Calculated properties

YNb₂Ru₃ [P4/mmm, tetragonal]
functional: OFR2
formation energy: -0.30 eV/atom

AsSeO [I4/mmm, tetragonal]
functional: MACE-MPA-0 (machine-learned potential)
formation energy: -0.37 eV/atom

Ta₃GaC₂ [P6₃/mmc, hexagonal]
functional: r²SCAN+SOC
formation energy: -0.67 eV/atom

KLi₂Sb [R3m, rhombohedral]
functional: SCAN
remark: doubtful: it includes the strain energy of another functional's geometry
formation energy: -0.63 eV/atom

full-Heusler TiFe2Ge [Fm-3m]
functional: MACE-MPA-0 (machine-learned potential)
formation energy: -0.45 eV/atom

Mg₄CuGa [I422, tetragonal]
functional: r2SCAN
formation energy: -0.11 eV/atom

RuGa₂ [I4/mmm, tetragonal]
functional: TPSS
remark: doubtful: it includes the strain energy of another functional's geometry
formation energy: -0.40 eV/atom
lab value: RuGa2 (Fddd): formation enthalpy -123 kJ/mol (powder, high-temperature direct synthesis calorimetry)

Fr₄BiAsP₄ [Fmm2, orthorhombic]
functional: HSE06
formation energy: -0.37 eV/atom

Ta₂AlB [P6₃/mmc, hexagonal]
functional: N12
formation energy: -0.57 eV/atom

YPd6Ga [P4/mmm]
functional: optB88-vdW
remark: doubtful: it includes the strain energy of another functional's geometry
formation energy: -0.65 eV/atom

Ir4P4TeSe3 [R3]
functional: mBEEF
formation energy: -0.56 eV/atom

Cd4HgS2Se3 [R3m]
functional: r²SCAN+rVV10
formation energy: -0.66 eV/atom